* Ga2PAs in P3m1: DFT (LDA) volume 21.1 Å³/atom
* B1 TaC: DFT-r2SCAN volume 11.1 Å³/atom [experimental value: volume = 11.04 Å³/atom (diffraction)]
* RuIr3O8 in R-3, -2.4% biaxial strain in the (0001) plane: DFT-PBE volume 9.6 Å³/atom
* ordered Sn0.5Si0.5O2 in P2, -1% biaxial strain in the (001) plane: PET-MAD-S 1.6+D3(BJ) (machine-learned potential) volume 14.3 Å³/atom
* Ge2BiSbTe5 in P1, P1 order with 44% unlike pairs: PET-OMat-S (machine-learned potential) volume 33.5 Å³/atom
* EuLiO2 in R-3m: SevenNet-l3i5 (machine-learned potential) volume 16.6 Å³/atom
* TiYAl2O6 in P-3m1: DFT-PBE volume 11.1 Å³/atom
* NbWO4 in Cmmm, +1.2% biaxial strain in the (001) plane: DFT-PBEsol volume 11.5 Å³/atom
* Na2Mn3SbO8 in P31c: PBE+U volume 12.2 Å³/atom
* 19H-SiC, +1% biaxial strain in the (10-10) plane: Tersoff (force field) volume 10.3 Å³/atom [experimental value: unstrained SiC (P3m1): volume = 10.34 Å³/atom (diffraction)]
* Ag2Sb in R-3m: DFT-PBEsol volume 19.9 Å³/atom
* NaBiO3 in R3c: DFT-r2SCAN volume 13.2 Å³/atom [experimental value: NaBiO3 (R-3): volume = 14.30 Å³/atom (diffraction)]